{"formula": "KCNS", "case": "(010) film, ~13 Å thick, outermost S replaced by Te", "xc": "PBEsol", "mean distance to the closest neighbouring atom [Å]": 1.733, "separation of the outermost nuclei along the surface normal [Å]": 12.96, "distance from a substituent to the closest unsubstituted atom of the slab [Å]": 2.002}
{"formula": "HgZnS2", "sg": "Pna21", "xc": "PBEsol", "remark": "without LO-TO splitting", "highest Γ-point phonon frequency [1/cm]": 322}
{"formula": "EuOBr", "sg": "P4/nmm", "measured": "volume = 20.57 Å³/atom (diffraction)", "xc": "MACE-MPA-0 (machine-learned potential)", "V/N [A^3/atom]": 23}
{"formula": "intermetallic NbAu2", "sg": "P6/mmm", "case": "Sc_Nb, 1 out of 9", "xc": "HSE06", "density of states N(E) averaged over approximately EF ± 0.4 eV [states/eV per atom]": 0.255}
{"formula": "intermetallic TaAuAg", "case": "(110) film, with a thickness of about 8 Å", "xc": "MS-PBEl", "E_vac − EF [eV]": 4.4}
{"formula": "WRh3", "sg": "P63/mmc", "case": "(10-11) surface, 9.6 Å film", "xc": "PBEsol", "density of states N(E) averaged over approximately EF ± 0.2 eV [states/eV per atom]": 0.998}
{"formula": "In4Ga2P5As", "sg": "Cm", "case": "S_P (site 2 of 5), 1 out of 15", "xc": "r²SCAN+D3(BJ)", "remark": "doubtful", "substitution energy [eV]": 0.2}
{"formula": "low-temperature orthorhombic NaCN(001) slab", "sg": "Pmmn", "case": "thickness t = 19.4 Å", "xc": "LDA", "electron affinity (EA) [eV]": 3.2}